With DFT-LDA, we obtain for ordered In0.25Ga0.25Al0.5N [P-42m] a mean high-frequency relative permittivity of 5.618.
Calculations on Co3Fe [P4/mmm] (under biaxial strain of +1% in the (100) plane) with DFT (PBE) yield a DOS near E_F (about ±0.2 eV) of 1.066 states/eV per atom, an average band velocity magnitude at E_F of 3.060 10⁵ m/s, a spin polarization near the Fermi level of -67.88 %, a maximum site-projected spin moment of 2.615 Bohr magnetons, an energy relative to the unstrained structure of 2.287 meV per atom and an average in-plane normal stress (+ tensile, − compressive) of 3.632 GPa.
With DFT (PBEsol), we obtain for ordered Ba0.5Sr0.5TiO3 [I4mm] (+1.8% shear, axes [100] and [001]) (remark: doubtful: the cells may differ in a second way, such as a distortion that only some of them made, so their differences needn't come from the stated change) a mean distance to the closest neighbouring atom of 2.060 Å, a shortest Ba–X distance (X in the first shell) of 2.742 Å and a distance from barium to the furthest atom in its first coordination sphere of 2.867 Å.
Calculations on cotunnite-type strontium dihydride (under biaxial strain of -3.6% in the (001) plane) with WC yield a harmonic mean of the directional hole effective masses of 1.918 mₑ, an energy relative to the unstrained structure of 9.658 meV per atom and an average in-plane normal stress (+ tensile, − compressive) of -3.153 GPa.
Calculations on In2Ag2Sb [Cm] with PET-OMAD-S (machine-learned potential) yield a cell volume per atom of 21.9 Å³/atom.
With DFT (PBEsol), we obtain for ordered Ga0.5Al0.5P0.5Sb0.5 [Pmm2] (remark: doubtful: the gap is so narrow that the bands may be inverted) a harmonic mean of the directional hole effective masses of 0.147 mₑ.
With SevenNet-l3i5 (machine-learned potential), we obtain for Zr2HfSiO8 [P2/m] (remark: without LO-TO splitting) a top zone-centre optical mode of 830 cm^-1.
Calculations on Cd2Pt [Fm-3m] with DFT (PBEsol) yield a formation energy from the elements of -0.16 eV/atom.
Calculations on aluminum orthotantalate [P-4m2] with DFT (PBEsol) (remark: doubtful) yield an electron effective mass m* of 0.80 mₑ.
Experiment gives MnBaSb2 (I4/mmm) a volume of 31.22 Å³/atom (diffraction). Calculations on MnBaSb2 [I4/mmm] with DFT (PBEsol) (remark: not the ground state) yield a cell volume per atom of 28.7 Å³/atom.
Calculations on ordered Ga0.5Al0.5N [P3m1] with PET-OMat-S+D3(BJ) (machine-learned potential) yield a cell volume per atom of 11.0 Å³/atom.
Measurements on unstrained Ta2O5 (Pmmm) find a volume of 12.73 Å³/atom (diffraction). With DFT (PBEsol), we obtain for Ta2O5 [Pbam] (-1% biaxial strain in the (001) plane) a cell volume per atom of 17.0 Å³/atom.
With DFT (PBEsol), we obtain for AlYPAs [R3m] (constrained to the InAlPAs lattice) a computed minimum direct band gap of 1.704 eV.
Calculations on Ga2S2Te [I41md] with LDA (VWN) yield a computed bandgap energy of 1.89 eV.
Calculations on Ni2PtCo [Pmmm] with DFT (PBEsol) yield a formation energy from the elements of -0.03 eV/atom.
Calculations on WZrTi2Si4 [Pm] with DFT (PBE) yield a density of 6.534 g/cc, a mean distance to the closest neighbouring atom of 2.506 Å, an a of 5.046 Å, a lattice constant b of 3.719 Å, a cell length c of 6.544 Å and a conventional unit cell angle β of 91.39 degrees.
Calculations on ReW3S8 [P-6m2] with PBE+D3(BJ) yield a cell volume per atom of 17.3 Å³/atom.
With DFT (PBE), we obtain for Hf2WTi2N5 [Imm2] a computed bandgap energy of 0.00 eV.
Calculations on Hf2SnBaO6 [P4/mmm] with MS2 (remark: doubtful) yield an electron effective mass m* of 0.80 mₑ.
With PET-MAD-S 1.6 (machine-learned potential), we obtain for ordered Sc0.8In0.2N [R-3m] (under biaxial strain of +1.5% in the (0001) plane) an energy relative to the unstrained structure of 7.327 meV per atom and an average in-plane normal stress (+ tensile, − compressive) of 6.590 GPa.
Calculations on V4CN3 [Pm-3m] (-3.6% strain applied along the [001] axis) with DFT (PBEsol) yield a DOS near E_F (about ±0.2 eV) of 0.705 states/eV per atom and a uniaxial stress (+ tensile, − compressive) of -29.29 GPa.
Calculations on a free-standing 2D crystal of tungsten(IV) sulfide (uniaxial Δa/a_0 = -0.5%, with a the shortest lattice vector) with DFT (PBE) yield an electron affinity of 3.83 eV.
With PBE+D3(BJ), we obtain for AgInOTe [P3m1] a DOS near E_F (about ±0.2 eV) of 0.429 states/eV per atom and an average band velocity magnitude at E_F of 4.636 10⁵ m/s.
With r2SCAN meta-GGA, we obtain for a free-standing 2D crystal of aluminium monoselenide (uniaxial Δa/a_0 = -0.75%, with a the shortest lattice vector) a harmonic mean of the directional hole effective masses of 0.730 mₑ, an energy relative to the unstrained structure of 0.416 meV per atom and a uniaxial stress (tension positive) of -0.364 N/m.